compound, symmetry, system, functional, V/N [Å3/atom], experiment
ZrHf₂Er, "Pmm2, orthorhombic", -, GGA-PBEsol, 23, -
nickel arsenic sulfide (NiAsS), "Immm, orthorhombic", -, vdW-DF-C09, 16, NiAsS (P213): volume = 15.28 Å³/atom (diffraction)
ordered InP₀.₅Sb₀.₅, "P4/mmm, tetragonal", -, SevenNet-0 (machine-learned potential), 25, -
Ni₂BaGeAs, "C2/m, monoclinic", "C2/m-ordered, unlike-pair fraction 56%", PET-OMat-S (machine-learned potential), 20, -
ordered Ge₀.₂Si₀.₈C, "Cm, monoclinic", "(100) biaxial strain, ε = +1.5%", PET-OMat-S (machine-learned potential), 11, -
ZrS3, P21/m, +1% biaxial strain in the (001) plane, MACE-MPA-0+D3(BJ) (machine-learned potential), 21, -
AlGaInN₃, "Cm, monoclinic", -, GGA-PBEsol, 12, -
AlSc₃N, "Pm3̄m, cubic", -, GGA-PBE, 17, -
Au₃RbSe₂, "P3̄m1, trigonal", "(0001) biaxial strain, ε = +1.2%", GGA-PBEsol, 28, unstrained Au3RbSe2 (P-3m1): volume = 28.17 Å³/atom (diffraction)
wolframite-type scandium niobate, -, -, r²SCAN, 12, -
SnSi9, I-4m2, -, LAK, 22, -
Zr₂HfGeO₈, "Pmm2, orthorhombic", -, GGA-PBE, 11, -
Pb₂ScAsS₆, "Fm3̄m, cubic", -, GGA-PBEsol, 22, -
MoMnCdAl9, P-6m2, -, GGA-PBE, 17, -
ZrHfBa₂O₆, "P4/mmm, tetragonal", -, LDA, 14, -
CrMnF₄, "Cmmm, orthorhombic", -, MACE-MPA-0 (machine-learned potential), 13, -
Al₂TiHf₃C₂, "P3m1, trigonal", "(101̄0) biaxial strain, ε = -1.5%", PET-MAD-S 1.6 (machine-learned potential), 15, -
NiPtFe₂, "Pmmm, orthorhombic", "(001) biaxial strain, ε = +3%", EAM (force field), 12, -
AgAl, "C2/m, monoclinic", -, EAM (force field), 17, AgAl (R-3m): volume = 17.18 Å³/atom (diffraction)
wurtzite boron phosphide, "P6₃mc, hexagonal", -, WC, 12, BP (F-43m): volume = 11.77 Å³/atom (diffraction)
SnNiCuAu, "Pmn2₁, orthorhombic", -, rev-vdW-DF2, 15, -
Hf₂LaKO₆, "I4̄2m, tetragonal", -, GGA-PBEsol, 13, -
wurtzite GaAs, P63mc, -, LDA, 22, GaAs (F-43m): volume = 22.59 Å³/atom (diffraction)
TaNb₄ZrN₆, "P3m1, trigonal", -, PET-OMat-S (machine-learned potential), 11, -
Lu3TaO7, C2221, -, GGA-PBEsol, 13, -
YSc6InN8, C2/m, -, PET-OMat-S (machine-learned potential), 12, -
VGaY₂O₇, "Cm, monoclinic", -2.25% [010] uniaxial strain, GGA-PBEsol, 14, -
ordered Sn₀.₅Ge₀.₅O₂, "P2/c, monoclinic", "(100) biaxial strain, ε = -2.4%", PET-OMAD-S (machine-learned potential), 10, -
nickel trialuminide (NiAl₃), "C2/m, monoclinic", -, GGA-PBEsol, 14, -
cubic perovskite cesium cadmium chloride, -, -, GGA-PBEsol, 28, volume = 28.12 Å³/atom (diffraction)
ordered Ti₀.₅Zr₀.₅O₂, "P4̄m2, tetragonal", -, r²SCAN, 11, -
YGaN₂, "P3m1, trigonal", -, LDA, 14, -